With a Pourbaix diagram (r2SCAN, with tabulated energies of ions and oxides), we obtain for RhPt$_{2}$Cu in R-3m, rhombohedral (pH: 0) an energy above the Pourbaix hull at pH = 0 and E = 0.8 V of 0.36 eV per atom, a fraction of atoms, not counting oxygen and hydrogen, that pass into solution or the gas phase at pH 0 and a potential of 0.8 V of 25 % and a volume ratio of oxygen-containing solid products to the parent phase at pH 0 and 0.8 V of 0.6.